Computed values

Formula  Symmetry  System  Theory  Remark  Result  lab value
InGa5Sb6  Pmm2  -  DFT (PBEsol)  -  V/N 29.5 Å³/atom  -
ordered BaLaCuS2Te0.5Se0.5  Amm2  -  DFT (PBEsol)  -  effective mass of electrons 0.77 m0  -
SrLaIr4Ge4  Cmmm  -  HISS  -  DOS within ~0.2 eV of EF 0.257 states/eV per atom  -
Y2H2SeS3  Pm  +0.75% uniaxial strain parallel to [010]  HSE06+D3(BJ)  -  calculated minimum direct band gap 3.161 eV; strain energy 0.290 meV atom⁻¹; uniaxial stress σ (positive in tension) 0.589 GPa  -
ScGeS  P4/nmm  -  rMS-RPBEl  -  E_form -1.18 eV per atom  -
Co6ZnGaPb4  P6/mmm  -  DFT-LDA  -  calculated bandgap energy 0.00 eV  -
inverse Heusler Ti2CoSi  -  in the unit cell of Ti2CoGa  HSE06 hybrid DFT  doubtful  magnetic moment 0.75 μ_B/atom  -
Mg4ZnS5  R3m  -  DFT (PBEsol)  -  V/N 21.9 Å³/atom  -
BaPbHgO2Br2  Cm  -  r2SCAN meta-GGA  -  effective mass of electrons 0.80 m0  -
CuVO3  Cmcm  -  DFT-LDA  -  V/N 13.3 Å³/atom  -
PdSn2  Pnnm  -  optB88-vdW  -  DOS within ~0.2 eV of EF 0.447 states/eV per atom  -
AgGaSe2  Pmn21  -  DFT (PBEsol)  -  V/N 24.6 Å³/atom  AgGaSe2 (I-42d): volume 24.42 Å³/atom (diffraction)
CrPdFe2Ni2  Imm2  -  r2SCAN meta-GGA  not the ground state  ω_max(Γ) of the simulation cell 386.6 1/cm  -
Cd2Sn2BiAs3  C2  -  DFT (PBEsol)  without LO-TO splitting  highest optical phonon frequency at Γ 214 1/cm  -
Ba2ScRuO6  Fm-3m  -  DFT-LDA  not the ground state  DOS within ~0.2 eV of EF 0.503 states/eV per atom; spin polarization ratio near the Fermi energy 25.37 %; largest local spin magnetic moment μ_spin 1.155 μ_B  ordered moment 2.04 μB (for Ru, 3 K, neutron powder diffraction)
ordered Mg0.5Zn0.5S0.25Te0.75  Pmm2  [100] axis strained by +3%, remaining dimensions unchanged  OFR2  -  strain energy 5.468 meV atom⁻¹; uniaxial stress σ (positive in tension) 2.073 GPa  -